* copper bismuth tungsten oxide CuBiW2O8 (P1, no. 1), +0.5% equibiaxial strain in (001): PBEsol lattice constant a 5.034 Å, lattice constant b 6.052 Å, lattice constant c 6.142 Å, density 7.987 g/cm³, mean distance to the nearest neighbour 1.874 Å, shortest distance from Cu to its first shell of neighbours 1.834 Å [observed: CuBiW2O8 (P1): a = 6.074, b = 6.083, c = 5.006 Å (crystal structure determination, on the paper's own axes)]
* MgSO4 (magnesium sulphate) (I-4, no. 82), under uniaxial strain of -0.5% in the [001] direction: HSE06 lattice constant a 5.264 Å, lattice constant c 7.616 Å, density 1.894 g/cm³, mean distance to the nearest neighbour 1.536 Å, shortest distance from O to its first shell of neighbours 1.458 Å, longest distance from O to its first shell of neighbours 1.458 Å [observed: unstrained MgSO4 (orthorhombic): density 2.908 g/cm³ (calculated from X-ray cell)]
* Pt2SSe (P-4m2), -3% uniaxial strain along [110]: HSE06 lattice constant a 3.579 Å, lattice constant c 6.234 Å, density 10.44 g/cm³, mean distance to the nearest neighbour 2.354 Å, shortest distance from S to its first shell of neighbours 2.334 Å, longest distance from S to its first shell of neighbours 2.334 Å
* BeCdGe2As4 (I-4, no. 82), under uniaxial strain of -2% in the [001] direction: HSE06 lattice constant a 5.696 Å, lattice constant c 10.98 Å, density 5.281 g/cm³, mean distance to the nearest neighbour 2.368 Å, shortest distance from Ge to its first shell of neighbours 2.422 Å, longest distance from Ge to its first shell of neighbours 2.462 Å